Computed values

GW (G0W0@PBE) gives HgMgSeTe in R3m (+4.5% shear strain between [11-20] and [0001]) a theoretical band gap of 0.85 eV.
LDA predicts that NbCu$_5$ in R$\bar{3}$c has a theoretical band gap of 0.00 eV.
PET-MAD-S 1.6+D3(BJ) (machine-learned potential) gives tetragonal perovskite strontium hafnate an energy relative to the Pnma structure of 8.52 meV/atom.
AM05 predicts that WAlN$_2$ in P3m1 has a density of states within about 0.2 eV of the Fermi level of 0.662 states/eV per atom and a mean Fermi velocity of 2.468 10⁵ m/s.
WC predicts that CsLi$_3$S$_2$ in P$\bar{3}$m1 has a mean electron mass of 0.43 m_e.
r2SCAN gives Ba2TiSnO6 in P4/mmm (+1% biaxial strain in the (001) plane) a lattice constant a of 4.115 Å, a lattice constant c of 8.061 Å, a density of 6.535 g/cm³, a mean distance to the nearest neighbour of 2.180 Å, a shortest distance from O to its first shell of neighbours of 1.944 Å and a longest distance from O to its first shell of neighbours of 2.087 Å.
PBEsol predicts that TiO2(B) in C2/m (-1.2% biaxial strain in the (010) plane) has a lattice constant a of 12.03 Å, a lattice constant b of 3.770 Å, a lattice constant c of 6.459 Å, a density of 3.787 g/cm³, a mean distance to the nearest neighbour of 1.848 Å and a shortest distance from Ti to its first shell of neighbours of 1.761 Å. Experiment gives TiO2 (C2/m) a = 12.179, b = 3.741, c = 6.525 Å (powder, diffraction, on the paper's own axes). Experiment gives unstrained TiO2 (TiO2(B), monoclinic, C2/m) a density of 3.73 g/cm³.
PBE predicts that α-tungsten diphosphide (+3% uniaxial strain along [010]) has a density of states within about 0.2 eV of the Fermi level of 0.325 states/eV per atom.
r2SCAN gives Y$_2$InN$_3$ in P$\bar{3}$m1 a volume of 13.9 Å³/atom.
PBEsol gives B$_4$N$_3$P in Cm a shortest distance from P to its first shell of neighbours of 1.798 Å and a longest distance from P to its first shell of neighbours of 1.858 Å.
HSE06 predicts that EuTiO3 in Pm-3m has a net moment of 1.40 μB/atom. Experiment gives EuTiO3 (perovskite, slightly tetragonal at low temperature, I4/mcm) a saturation moment per atom of 1.346 μB (powder, SQUID magnetometry).
PBE gives Hf$_2$CN in R$\bar{3}$m (-0.5% biaxial strain in the (0001) plane) a density of states within about 0.2 eV of the Fermi level of 0.215 states/eV per atom and a mean Fermi velocity of 9.218 10⁵ m/s.
PBE predicts that InGa$_2$AlO$_6$ in Cm (+1% biaxial strain in the (010) plane) has a volume of 11.8 Å³/atom.
PBEsol gives Pb$_4$SnSeTe$_4$ in R3m a theoretical band gap of 0.38 eV.
BLYP predicts that In$_2$GaAlN$_4$ in Cm (+1.5% uniaxial strain along [100]) has a theoretical band gap of 0.83 eV.
vdW-DF-cx predicts that CoNi$_3$ in Cmmm (+2% biaxial strain in the (001) plane, other dimensions held) has a density of states within about 0.2 eV of the Fermi level of 1.434 states/eV per atom, a mean Fermi velocity of 2.373 10⁵ m/s, a spin polarisation near the Fermi level of -77.78 % and a largest spin moment on one atom of 1.685 μB. As measured, unstrained CoNi3 (Fm-3m) has an ordered moment of 1.9 μB (for Co, neutron diffraction).
PBEsol gives ZrW$_2$N$_3$ in I4/mmm a volume of 10.5 Å³/atom.
PBE gives Ti4MoCN4 in R3m a volume of 9.8 Å³/atom.
PET-OMat-S+D3(BJ) (machine-learned potential) predicts that AlAsS$_2$Se$_2$ in P$\bar{4}$ (+2% uniaxial strain along [110], other dimensions held) has an energy relative to the unstrained cell of 0.994 meV/atom and a uniaxial stress, positive in tension of 0.606 GPa.
PBE predicts that ScLuAl$_2$O$_6$ in Pmma (at 2 GPa) has a hole mass (harmonic mean over directions) of 1.166 m_e.
r2SCAN gives HfSn$_2$SiO$_8$ in Cmm2 (remark: doubtful: it includes the strain energy of another functional's geometry) an energy of formation of -2.59 eV/atom.
MACE-MPA-0 (machine-learned potential) predicts that Na$_4$SiCO$_6$ in C2 (remark: without LO-TO splitting) has a top optical phonon of 1353 cm-1.
PET-OMat-S (machine-learned potential) gives NbCo$_4$Ni$_3$Si$_4$ in Pm a volume of 11.6 Å³/atom.
PBE+U gives K$_2$GdIn$_7$ in Cmcm a volume of 30.0 Å³/atom.
PBE+D3(BJ) gives cinnabar (mercuric sulfide) in P3$_2$21 (-3% biaxial strain in the (0001) plane) (remark: doubtful) a lattice constant a of 4.040 Å. Experiment gives unstrained HgS (cinnabar, P3121) a = 4.149, c = 9.495 Å (298 K, X-ray diffraction).
revTPSS predicts that Ge3SiC2 in P3m1 (remark: doubtful: it includes the strain energy of another functional's geometry) has an energy of formation of 1.22 eV/atom.
PBEsol gives LiDy$_4$FeCd$_2$ in R$\bar{3}$m a density of states within about 0.2 eV of the Fermi level of 4.030 states/eV per atom, a spin polarisation near the Fermi level of -83.17 % and a largest spin moment on one atom of 4.632 μB.
PBEsol predicts that AlCu in Cmmm has a density of states within about 0.2 eV of the Fermi level of 0.259 states/eV per atom and a mean Fermi velocity of 8.663 10⁵ m/s.
RPBE gives Ga$_2$AlSb$_3$ in Imm2 a theoretical band gap of 0.33 eV.
GLLB-SC predicts that PbFCl-type zirconium oxysulfide (-3.6% biaxial strain in the (110) plane, other dimensions held) has a mean electron mass of 0.38 m_e.
PBE gives Y$_4$Sb$_2$Se$_3$ in P$\bar{4}$3m a density of 4.214 g/cm³, a mean distance to the nearest neighbour of 2.897 Å, a lattice constant a of 6.907 Å and a mean distance from the Se site to its 4 nearest neighbours of 2.938 Å.
GFN1-xTB (tight binding) gives 4H-germanium (-3% biaxial strain in the (0001) plane) a lowest optical phonon at the zone centre (negative if imaginary) of 36.95 cm⁻¹.